First-principles data

HSE06 run on O12Os3Tl2U (R-3m, No. 166) finished: largest unsigned sphere-projected magnetic moment among osmium sites = 1.08 μ_B
HSE06 run on LiCrAs2O7 (C2) finished: largest unsigned sphere-projected magnetic moment among chromium sites = 2.44 μ_B
HSE06 run on O20VZr9 (P1, No. 1) finished: largest unsigned sphere-projected magnetic moment among vanadium sites = 0.79 μ_B
HSE06 run on Ni3Mo2O8(SeO3) (P-1) finished: largest unsigned sphere-projected magnetic moment among nickel sites = 1.71 μ_B, largest unsigned sphere-projected magnetic moment among oxygen sites = 0.11 μ_B
HSE06 run on CoCrCu2O4 (P-3m1, No. 164) finished: largest unsigned sphere-projected magnetic moment among chromium sites = 2.43 μ_B
HSE06 run on CaFeO10Si4 (P4/ncc, No. 130) finished: largest unsigned sphere-projected magnetic moment among iron sites = 3.46 μ_B
HSE06 run on FrMn2O18P6 (C2/m, No. 12) finished: largest unsigned sphere-projected magnetic moment among manganese sites = 3.85 μ_B
HSE06 run on F11SrTa2 (Ibam, No. 72) finished: largest unsigned sphere-projected magnetic moment among tantalum sites = 0.20 μ_B
HSE06 run on MnO3Rb3 (P2_1/c, No. 14) finished: largest unsigned sphere-projected magnetic moment among manganese sites = 3.12 μ_B
HSE06 run on HgMnF2 (R-3m) finished: largest unsigned sphere-projected magnetic moment among manganese sites = 4.29 μ_B
HSE06 run on Cs2KO7Pa2 (I4/mmm, No. 139) finished: largest unsigned sphere-projected magnetic moment among oxygen sites = 0.22 μ_B
HSE06 run on Cu2NaO2 (Pnma, No. 62) finished: largest unsigned sphere-projected magnetic moment among copper sites = 0.69 μ_B, largest unsigned sphere-projected magnetic moment among oxygen sites = 0.15 μ_B [expt.: ordered moment = 0.56 μB (orthorhombic, powder, for Cu, neutron diffraction)]
HSE06 run on Cl6MnNa2Tl (R3, No. 146) finished: largest unsigned sphere-projected magnetic moment among manganese sites = 4.42 μ_B
HSE06 run on FeO12P3SnSr (R-3, No. 148) finished: largest unsigned sphere-projected magnetic moment among iron sites = 4.12 μ_B
HSE06 run on RbAuInCl6 (C2) finished: largest unsigned sphere-projected magnetic moment among gold sites = 0.48 μ_B, largest unsigned sphere-projected magnetic moment among chlorine sites = 0.11 μ_B
HSE06 run on K3MoO6Sr2 (C2/m, No. 12) finished: largest unsigned sphere-projected magnetic moment among molybdenum sites = 0.53 μ_B